Simulation summary

[r2SCAN+D3(BJ)] Ti2SSeTe2 in P3m1, No. 156: volume = 23.9 Å³ per atom
[optB88-vdW] SrRh2Sb2 in P3_221, No. 154: volume = 25.5 Å³ per atom
[GGA-PBEsol] gallium(III) antimonide, +1.6% biaxial strain parallel to (111): volume = 29.2 Å³ per atom
[PET-OMAD-S (machine-learned potential)] titanium(II) selenide in P6_3/mmc, No. 194, uniaxial strain ∥ [0001]: -1%: volume = 16.4 Å³ per atom [experimental value: unstrained TiSe (P63/mmc): volume 17.06 Å³/atom (diffraction)]
[GGA-PBEsol] Pt2Mo-type MoNi2 in Immm, No. 71, -3% biaxial strain parallel to (001): volume = 11.5 Å³ per atom
[SevenNet-l3i5 (machine-learned potential)] Cu2CdSiSe4 in Pmn2_1, No. 31, uniaxial strain ∥ [010]: +1%: volume = 23.2 Å³ per atom
[PET-OMat-S (machine-learned potential)] GaAl3PAs3 in Amm2, No. 38, +1.5% biaxial strain parallel to (001): volume = 23.3 Å³ per atom
[MACE-MPA-0 (machine-learned potential)] HgZnSeS in Cc, No. 9: volume = 25.1 Å³ per atom
[LDA] LaBi2Sb in C2/m, No. 12: volume = 29.0 Å³ per atom
[GGA-PBEsol] Ag3Sn4 in R-3m, No. 166: volume = 23.5 Å³ per atom
[PET-MAD-S 1.6 (machine-learned potential)] Ti2MoAl in Ama2, No. 40: volume = 15.9 Å³ per atom
[HSE12s] CaPtAl in P-62m, No. 189: volume = 19.8 Å³ per atom [experimental value: CaPtAl (Pnma): volume 19.82 Å³/atom (293 K, diffraction)]
[r²SCAN] CaY2P in R-3m: volume = 32.0 Å³ per atom
[GGA-PBEsol] CuAlTe2 in R-3m: volume = 21.7 Å³ per atom
[LDA] Cs2SbF5 in Cmcm, No. 63: volume = 19.6 Å³ per atom
[r²SCAN] HfGe3O8 in Cmmm, No. 65: volume = 10.1 Å³ per atom
[r2SCAN-L] HfV2Al2In2 in Imm2: volume = 17.4 Å³ per atom
[r2SCAN+D3(BJ)-ATM] Ba2CdIn2O6 in C2/m, No. 12: volume = 17.4 Å³ per atom
[LDA] Ge2Sn in P4/nmm: volume = 21.1 Å³ per atom
[PET-OMat-S+D3(BJ) (machine-learned potential)] cubic indium(III) nitride, -0.8% biaxial strain parallel to (001): volume = 15.7 Å³ per atom [experimental value: unstrained InN (P63mc): volume 15.39 Å³/atom (diffraction)]
[GGA-PBEsol] elemental silicon in C2/m, No. 12: volume = 20.8 Å³ per atom [experimental value: Si (Fd-3m): volume 20.02 Å³/atom (298 K, diffraction)]
[r2SCAN+SOC] LiAgHgSiSe3Te in P1: volume = 26.2 Å³ per atom
[MS2] CsAuSe in Cmcm, No. 63: volume = 36.7 Å³ per atom [experimental value: volume 35.34 Å³/atom (diffraction)]
[GGA-PBEsol] Hf2ZrVN2 in Pm, No. 6: volume = 14.0 Å³ per atom
[r2SCAN+rVV10] rhombohedral boron nitride, uniaxial strain ∥ [11-20]: -1%: volume = 8.7 Å³ per atom [experimental value: unstrained BN (F-43m): volume 5.91 Å³/atom (diffraction)]
[GGA-PBEsol] Ga2PAs in R-3m: volume = 21.6 Å³ per atom
[PET-OMat-S (machine-learned potential)] Cd4HgS4Se in R3m: volume = 27.0 Å³ per atom
[GFN1-xTB (tight binding)] Sn2Ge5C in Cmm2, No. 35, -0.8% biaxial strain parallel to (100): volume = 22.1 Å³ per atom
[HSE06] CsRbMg2Bi2 in P4mm: volume = 37.7 Å³ per atom
[GGA-PBEsol] Mg6Zn2N in Fm-3m, No. 225: volume = 17.3 Å³ per atom
[r2SCAN+rVV10] epsilon-elemental iron, -1.5% biaxial strain parallel to (11-20): volume = 9.6 Å³ per atom [experimental value: unstrained Fe (Im-3m): volume 11.73 Å³/atom (diffraction)]
[PET-OMat-S+D3(BJ) (machine-learned potential)] GeSiO4 in Cmmm, No. 65: volume = 8.7 Å³ per atom